First-principles data

| Crystal | Symmetry | Method | Result | observed |
|---|---|---|---|---|
| Li2TmZn4 | P63/mmc | r²SCAN, quasi-harmonic to first order | mean linear thermal expansion at 300 K by r2SCAN 17.5 10⁻⁶/K; mean linear thermal expansion from 300 to 1000 K by r2SCAN 19.2 10⁻⁶/K; mean Grüneisen parameter at 300 K by r2SCAN 0.89; thermal pressure coefficient at 300 K by r2SCAN 2.06 MPa/K | - |
| tetragonal F3KOTe | P4_2/n, No. 86 | r²SCAN, quasi-harmonic to first order | mean linear thermal expansion at 300 K by r2SCAN 31.5 10⁻⁶/K; mean Grüneisen parameter at 300 K by r2SCAN 1.07; thermal pressure coefficient at 300 K by r2SCAN 2.25 MPa/K | - |
| orthorhombic NiP3Si2 | Imm2, No. 44 | r²SCAN, quasi-harmonic to first order | mean linear thermal expansion at 300 K by r2SCAN 4.2 10⁻⁶/K; mean linear thermal expansion from 300 to 1000 K by r2SCAN 5.5 10⁻⁶/K; mean Grüneisen parameter at 300 K by r2SCAN 0.72; thermal pressure coefficient at 300 K by r2SCAN 1.43 MPa/K | - |
| DyPtGa | Pnma | r²SCAN, quasi-harmonic to first order | mean linear thermal expansion at 300 K by r2SCAN 11.8 10⁻⁶/K; mean linear thermal expansion from 300 to 1000 K by r2SCAN 12.2 10⁻⁶/K; mean Grüneisen parameter at 300 K by r2SCAN 2.04; thermal pressure coefficient at 300 K by r2SCAN 4.30 MPa/K | - |
| perovskite F3KMg | - | r²SCAN, quasi-harmonic to first order | mean linear thermal expansion at 300 K by r2SCAN 18.2 10⁻⁶/K; mean Grüneisen parameter at 300 K by r2SCAN 1.45; thermal pressure coefficient at 300 K by r2SCAN 4.06 MPa/K | Grüneisen parameter = 1.83 (thermodynamic, from αK_T/ρC_V) |
| rhombohedral ClCuO2Sr2 | R-3m, No. 166 | r²SCAN, quasi-harmonic to first order | mean linear thermal expansion at 300 K by r2SCAN 11.2 10⁻⁶/K; mean linear thermal expansion from 300 to 1000 K by r2SCAN 12.2 10⁻⁶/K; mean Grüneisen parameter at 300 K by r2SCAN 1.07; thermal pressure coefficient at 300 K by r2SCAN 1.82 MPa/K | - |
| cubic InNi4Tm | F-43m, No. 216 | r²SCAN, quasi-harmonic to first order | mean linear thermal expansion at 300 K by r2SCAN 11.9 10⁻⁶/K; mean linear thermal expansion from 300 to 1000 K by r2SCAN 12.6 10⁻⁶/K; mean Grüneisen parameter at 300 K by r2SCAN 1.88; thermal pressure coefficient at 300 K by r2SCAN 5.38 MPa/K | - |
| monoclinic NbNdO4 | C2/c, No. 15 | r²SCAN, quasi-harmonic to first order | mean linear thermal expansion at 300 K by r2SCAN 15.7 10⁻⁶/K; mean linear thermal expansion from 300 to 1000 K by r2SCAN 16.8 10⁻⁶/K; mean Grüneisen parameter at 300 K by r2SCAN 2.02; thermal pressure coefficient at 300 K by r2SCAN 4.77 MPa/K | linear thermal expansion coefficient = 10.3 10⁻⁶/K (fergusonite, dilatometry) |
| hexagonal B2Ru3Tm | P6/mmm, No. 191 | r²SCAN, quasi-harmonic to first order | mean linear thermal expansion at 300 K by r2SCAN 9.3 10⁻⁶/K; mean linear thermal expansion from 300 to 1000 K by r2SCAN 10.3 10⁻⁶/K; mean Grüneisen parameter at 300 K by r2SCAN 2.37; thermal pressure coefficient at 300 K by r2SCAN 6.56 MPa/K; thermal expansion along a at 300 K by r2SCAN 10.4 10⁻⁶/K; thermal expansion along b at 300 K by r2SCAN 10.4 10⁻⁶/K | - |
| cubic Au3Sb4Y3 | I-43d, No. 220 | r²SCAN, quasi-harmonic to first order | mean linear thermal expansion at 300 K by r2SCAN 13.3 10⁻⁶/K; mean linear thermal expansion from 300 to 1000 K by r2SCAN 13.6 10⁻⁶/K; mean Grüneisen parameter at 300 K by r2SCAN 2.06; thermal pressure coefficient at 300 K by r2SCAN 3.41 MPa/K | - |
| B32 InNa | - | r²SCAN, quasi-harmonic to first order | mean linear thermal expansion at 300 K by r2SCAN 33.8 10⁻⁶/K; mean Grüneisen parameter at 300 K by r2SCAN 1.69; thermal pressure coefficient at 300 K by r2SCAN 2.76 MPa/K | - |
| BaSc2Si3O10 | P21/m | r²SCAN, quasi-harmonic to first order | mean linear thermal expansion at 300 K by r2SCAN 5.3 10⁻⁶/K; mean linear thermal expansion from 300 to 1000 K by r2SCAN 6.6 10⁻⁶/K; mean Grüneisen parameter at 300 K by r2SCAN 0.80; thermal pressure coefficient at 300 K by r2SCAN 1.79 MPa/K | - |
| tetragonal AgKTe | P4/nmm, No. 129 | r²SCAN+rVV10, quasi-harmonic to first order | mean linear thermal expansion at 300 K by r2SCAN 30.1 10⁻⁶/K; mean Grüneisen parameter at 300 K by r2SCAN with dispersion forces 1.84; thermal pressure coefficient at 300 K by r2SCAN 2.50 MPa/K | - |
| chalcopyrite InLiS2 | - | r²SCAN, quasi-harmonic to first order | mean linear thermal expansion at 300 K by r2SCAN 10.2 10⁻⁶/K; mean linear thermal expansion from 300 to 1000 K by r2SCAN 12.0 10⁻⁶/K; mean Grüneisen parameter at 300 K by r2SCAN 0.75; thermal expansion along a at 300 K by r2SCAN 14.2 10⁻⁶/K; thermal expansion along b at 300 K by r2SCAN 14.2 10⁻⁶/K; thermal expansion along c at 300 K by r2SCAN 2.3 10⁻⁶/K | InLiS2 (orthorhombic wurtzite-type (beta-NaFeO2 type), Pna21): linear thermal expansion coefficient = 9 10⁻⁶/K (single crystal, along a, 293 K, absolute interferometric dilatometry), linear thermal expansion coefficient = 6.8 10⁻⁶/K (single crystal, along c, 293 K, absolute interferometric dilatometry) |
| monoclinic ordered TaNiGe0.25Si0.75 | Pm, No. 6 | r²SCAN, quasi-harmonic to first order | mean linear thermal expansion at 300 K by r2SCAN 7.4 10⁻⁶/K; mean linear thermal expansion from 300 to 1000 K by r2SCAN 8.1 10⁻⁶/K; mean Grüneisen parameter at 300 K by r2SCAN 1.82; thermal pressure coefficient at 300 K by r2SCAN 5.08 MPa/K | - |
| orthorhombic BaK3SbTe | Pmmn, No. 59 | r²SCAN+rVV10, quasi-harmonic to first order | mean linear thermal expansion at 300 K by r2SCAN 30.8 10⁻⁶/K; mean Grüneisen parameter at 300 K by r2SCAN 1.77; thermal pressure coefficient at 300 K by r2SCAN 1.90 MPa/K | - |